Compound, Symmetry, System, Method, Remark, Result, experimental value
C6Al2Cl10N2S4, P-1, P = 0.5 GPa, r2SCAN+D3(BJ), -, cell parameter a 6.883 angstrom; unit cell dimension b 7.088 angstrom; length of lattice vector c 11.35 angstrom; ρ 2.089 g/cm3; average nearest-neighbor distance ⟨d_NN⟩ 1.761 angstrom; shortest center-to-vertex distance in the N coordination polyhedron 1.339 angstrom, "C6Al2Cl10N2S4 (P-1): a = 7.202, b = 7.229, c = 11.284 Å (293 K, X-ray diffraction, on the paper's own axes)"
LaAg3Sb2, P-3m1, -, PBEsol, -, cell parameter a 4.629 angstrom; length of lattice vector c 7.336 angstrom; ρ 8.613 g/cm3; average nearest-neighbor distance ⟨d_NN⟩ 2.872 angstrom, -
BaYAgSe3, Cmcm, -, r2SCAN, -, cell parameter a 4.274 angstrom; unit cell dimension b 14.22 angstrom; length of lattice vector c 10.75 angstrom; ρ 5.808 g/cm3; average nearest-neighbor distance ⟨d_NN⟩ 2.772 angstrom, "a = 4.239, b = 14.03, c = 10.636 Å (diffraction, on the paper's own axes)"
Ti2W2CoPt3Si8, C2/m, -, PBEsol, -, cell parameter a 9.598 angstrom; unit cell dimension b 6.696 angstrom; length of lattice vector c 8.485 angstrom; ρ 9.791 g/cm3; average nearest-neighbor distance ⟨d_NN⟩ 2.424 angstrom; angle β between the conventional lattice vectors a and c 124.0 degrees, -
Ni2AgCu2Al5, C2/m, (010)-plane biaxial strain: -2.4%, r2SCAN, -, cell parameter a 11.81 angstrom; unit cell dimension b 4.098 angstrom; length of lattice vector c 6.650 angstrom; ρ 5.999 g/cm3; average nearest-neighbor distance ⟨d_NN⟩ 2.406 angstrom; shortest center-to-vertex distance in the Ni coordination polyhedron 2.333 angstrom, -
SrCu2GeSb2, P-3m1, (0001)-plane biaxial strain: +1%, r2SCAN, -, cell parameter a 4.570 angstrom; length of lattice vector c 7.584 angstrom; ρ 6.426 g/cm3; average nearest-neighbor distance ⟨d_NN⟩ 2.841 angstrom; shortest center-to-vertex distance in the Sr coordination polyhedron 3.347 angstrom; maximum first-shell Sr–neighbour separation r_max 3.792 angstrom, -
alpha-Mg2P2O7, P21/c, -, r2SCAN, -, cell parameter a 6.954 angstrom; unit cell dimension b 8.290 angstrom; length of lattice vector c 9.069 angstrom; ρ 3.089 g/cm3; average nearest-neighbor distance ⟨d_NN⟩ 1.611 angstrom; angle β between the conventional lattice vectors a and c 113.8 degrees, "b = 8.29 Å (structure determination, on the paper's own axes), density 3.058 g/cm³ (monoclinic)"
NbOBrI2, C2/m, P = 2 GPa, HSE06+D3, -, cell parameter a 13.58 angstrom; unit cell dimension b 3.809 angstrom; length of lattice vector c 11.83 angstrom; ρ 5.412 g/cm3; average nearest-neighbor distance ⟨d_NN⟩ 2.349 angstrom; shortest center-to-vertex distance in the Nb coordination polyhedron 1.909 angstrom, -
HfAuZn4, P6/mmm, -, r2SCAN, -, cell parameter a 4.307 angstrom; length of lattice vector c 5.878 angstrom; ρ 11.20 g/cm3; average nearest-neighbor distance ⟨d_NN⟩ 2.621 angstrom; shortest center-to-vertex distance in the Zn coordination polyhedron 2.487 angstrom; maximum first-shell Zn–neighbour separation r_max 2.487 angstrom, -
HfSiC2, Pmc2_1, -, r2SCAN, -, cell parameter a 3.339 angstrom; unit cell dimension b 6.154 angstrom; length of lattice vector c 4.932 angstrom; ρ 7.557 g/cm3; average nearest-neighbor distance ⟨d_NN⟩ 1.946 angstrom, -
ZrMoWO8, Cm, under uniaxial strain of -0.75% in the [010] direction, PBEsol, -, cell parameter a 9.741 angstrom; unit cell dimension b 5.974 angstrom; length of lattice vector c 6.397 angstrom; ρ 4.516 g/cm3; average nearest-neighbor distance ⟨d_NN⟩ 1.809 angstrom; shortest center-to-vertex distance in the O coordination polyhedron 1.759 angstrom, -
Cu2GaAlO4, P-3m1, -0.8% biaxial strain in the (0001) plane, r2SCAN, -, cell parameter a 2.884 angstrom; length of lattice vector c 11.44 angstrom; ρ 5.800 g/cm3; average nearest-neighbor distance ⟨d_NN⟩ 1.881 angstrom; shortest center-to-vertex distance in the Ga coordination polyhedron 1.965 angstrom; maximum first-shell Ga–neighbour separation r_max 1.965 angstrom, -
Zr4S2Se5Te, P3m1, (0001)-plane biaxial strain: -1%, r2SCAN+D3(BJ), -, cell parameter a 3.737 angstrom; length of lattice vector c 24.84 angstrom; ρ 5.258 g/cm3; average nearest-neighbor distance ⟨d_NN⟩ 2.657 angstrom; shortest center-to-vertex distance in the Te coordination polyhedron 2.894 angstrom; maximum first-shell Te–neighbour separation r_max 2.894 angstrom, -
beta-Li3N, P63/mmc, -, HSE06, -, cell parameter a 3.506 angstrom; length of lattice vector c 6.248 angstrom; ρ 1.739 g/cm3; average nearest-neighbor distance ⟨d_NN⟩ 2.037 angstrom; shortest center-to-vertex distance in the N coordination polyhedron 2.024 angstrom; maximum first-shell N–neighbour separation r_max 2.292 angstrom, "a = 3.562, c = 6.336 Å (293 K, powder X-ray diffraction); Li3N (P6/mmm): density 1.27 g/cm³"
Nb2V3Fe, R-3m, +0.8% biaxial strain in the (0001) plane, r2SCAN, -, cell parameter a 5.068 angstrom; length of lattice vector c 11.80 angstrom; ρ 7.487 g/cm3; average nearest-neighbor distance ⟨d_NN⟩ 2.585 angstrom; shortest center-to-vertex distance in the V coordination polyhedron 2.451 angstrom; maximum first-shell V–neighbour separation r_max 2.534 angstrom, -
Ta2V2Cr7WMo4, I-42m, -, r2SCAN, -, cell parameter a 6.041 angstrom; length of lattice vector c 12.11 angstrom; ρ 10.49 g/cm3; average nearest-neighbor distance ⟨d_NN⟩ 2.596 angstrom, -
Al4NAs3, Amm2, P = 8 GPa, r2SCAN, -, cell parameter a 3.669 angstrom; unit cell dimension b 7.439 angstrom; length of lattice vector c 10.39 angstrom; ρ 4.063 g/cm3; average nearest-neighbor distance ⟨d_NN⟩ 2.141 angstrom; shortest center-to-vertex distance in the Al coordination polyhedron 1.934 angstrom, -
Sc3IrZn2, I4/mmm, (001)-plane biaxial strain: +1%, r2SCAN, -, cell parameter a 4.694 angstrom; length of lattice vector c 19.53 angstrom; ρ 7.067 g/cm3; average nearest-neighbor distance ⟨d_NN⟩ 2.828 angstrom; shortest center-to-vertex distance in the Ir coordination polyhedron 2.808 angstrom; maximum first-shell Ir–neighbour separation r_max 2.865 angstrom, -
Ge2Te3, P-31m, under uniaxial strain of +0.5% in the [0001] direction, r2SCAN+rVV10, -, cell parameter a 6.939 angstrom; length of lattice vector c 7.110 angstrom; ρ 5.914 g/cm3; average nearest-neighbor distance ⟨d_NN⟩ 2.617 angstrom; shortest center-to-vertex distance in the Ge coordination polyhedron 2.415 angstrom; maximum first-shell Ge–neighbour separation r_max 2.933 angstrom, -
1T-NbS2, P-3m1, +2% uniaxial strain along [11-20], r2SCAN+D3(BJ), -, cell parameter a 3.371 angstrom; length of lattice vector c 5.846 angstrom; ρ 4.479 g/cm3; average nearest-neighbor distance ⟨d_NN⟩ 2.470 angstrom; shortest center-to-vertex distance in the S coordination polyhedron 2.470 angstrom; maximum first-shell S–neighbour separation r_max 2.479 angstrom, "NbS2 (P-3m1): a = 3.42, c = 5.938 Å (film, 293 K, synchrotron powder XRD); unstrained NbS2 (rhombohedral, R3m): density 4.4 g/cm³ (298 K)"
PuRu2Si2, Fmmm, (001)-plane biaxial strain: +3.6%, PBEsol, not the ground state, cell parameter a 5.994 angstrom; unit cell dimension b 6.017 angstrom; length of lattice vector c 9.361 angstrom; ρ 9.884 g/cm3; average nearest-neighbor distance ⟨d_NN⟩ 2.547 angstrom; shortest center-to-vertex distance in the Pu coordination polyhedron 3.160 angstrom, -
VRuFe2, P4/mmm, -, PBEsol, -, cell parameter a 3.575 angstrom; length of lattice vector c 3.654 angstrom; ρ 9.377 g/cm3; average nearest-neighbor distance ⟨d_NN⟩ 2.528 angstrom, -
Ti3Co5Al4, Pmm2, -, PBEsol, -, cell parameter a 2.859 angstrom; unit cell dimension b 4.070 angstrom; length of lattice vector c 13.07 angstrom; ρ 5.961 g/cm3; average nearest-neighbor distance ⟨d_NN⟩ 2.478 angstrom, -
Sr3Ca3HfO8, C2/m, under uniaxial strain of +2% in the [001] direction, HSE06, -, cell parameter a 9.927 angstrom; unit cell dimension b 9.807 angstrom; length of lattice vector c 7.042 angstrom; ρ 4.728 g/cm3; average nearest-neighbor distance ⟨d_NN⟩ 2.289 angstrom; shortest center-to-vertex distance in the Hf coordination polyhedron 2.091 angstrom, -
La2YBiO4Te2, Amm2, under uniaxial strain of -2% in the [010] direction, r2SCAN, -, cell parameter a 5.755 angstrom; unit cell dimension b 5.612 angstrom; length of lattice vector c 12.93 angstrom; ρ 7.118 g/cm3; average nearest-neighbor distance ⟨d_NN⟩ 2.529 angstrom; shortest center-to-vertex distance in the O coordination polyhedron 2.258 angstrom, -
Pt2S3, R-3m, P = 1.5 GPa, r2SCAN+D3(BJ), -, cell parameter a 3.565 angstrom; length of lattice vector c 47.24 angstrom; ρ 9.320 g/cm3; average nearest-neighbor distance ⟨d_NN⟩ 2.352 angstrom; shortest center-to-vertex distance in the S coordination polyhedron 2.302 angstrom; maximum first-shell S–neighbour separation r_max 2.390 angstrom, -
Ag3Pd3InSb, Imm2, (010)-plane biaxial strain: +2.4%, r2SCAN, -, cell parameter a 4.905 angstrom; unit cell dimension b 4.687 angstrom; length of lattice vector c 12.53 angstrom; ρ 10.14 g/cm3; average nearest-neighbor distance ⟨d_NN⟩ 2.764 angstrom; shortest center-to-vertex distance in the Pd coordination polyhedron 2.714 angstrom, -
Cd4Te2SSe, Cm, -, PBEsol, -, cell parameter a 16.27 angstrom; unit cell dimension b 4.413 angstrom; length of lattice vector c 7.603 angstrom; ρ 5.613 g/cm3; average nearest-neighbor distance ⟨d_NN⟩ 2.634 angstrom; angle β between the conventional lattice vectors a and c 117.8 degrees, -
ScPdGa, P-62m, -, r2SCAN, -, cell parameter a 7.368 angstrom; length of lattice vector c 3.282 angstrom; ρ 7.138 g/cm3; average nearest-neighbor distance ⟨d_NN⟩ 2.698 angstrom, -
BiSb3Te6, C2/c, -, PBEsol, "doubtful: the k-mesh, or the interpolation on it, may be too coarse", cell parameter a 7.947 angstrom; unit cell dimension b 22.35 angstrom; length of lattice vector c 7.392 angstrom; angle β between the conventional lattice vectors a and c 109.2 degrees, -
CO2, P42/mnm, at 1.5 GPa, HSE06+D3, -, cell parameter a 4.132 angstrom; length of lattice vector c 4.653 angstrom; ρ 1.840 g/cm3; average nearest-neighbor distance ⟨d_NN⟩ 1.161 angstrom; shortest center-to-vertex distance in the O coordination polyhedron 1.161 angstrom; maximum first-shell O–neighbour separation r_max 1.161 angstrom, "CO2 (cubic, Pa-3) at ambient pressure: density 1.56 g/cm³ (194 K)"
Ag3Cu2NiSn2, R3m, P = 12 GPa, r2SCAN, -, cell parameter a 4.371 angstrom; length of lattice vector c 21.64 angstrom; ρ 10.39 g/cm3; average nearest-neighbor distance ⟨d_NN⟩ 2.580 angstrom; shortest center-to-vertex distance in the Cu coordination polyhedron 2.519 angstrom; maximum first-shell Cu–neighbour separation r_max 3.162 angstrom, -